Computed values

With HSE06, we obtain for LaCuOS (#129) ((001) plane strained biaxially by +1%) a calculated Eg^dir of 2.878 eV. As measured, unstrained LaCuOS (tetragonal layered LaCuOS-type, P4/nmm) has a band gap of 3.14 eV (powder, optical absorption edge).
With rVV10, we obtain for VFeP2S6 (C2) (+2% biaxial strain in the (001) plane, other dimensions held) a highest spin moment of any atom of 3.023 μ_B, a strain energy Es of 7.113 meV per atom and a direction-averaged in-plane stress σip (positive for tension) of 2.813 GPa.
Calculations on Fe3Si (#225) with PBE yield a magnetic moment of 1.25 μB per atom. In the lab, it shows a saturation moment per atom of 1.2 μB (saturation magnetization).
With PBEsol, we obtain for NiCo2Sn2 (#156) a mean density of states in a window of roughly ±0.2 eV centred on EF of 0.934 states/eV per atom.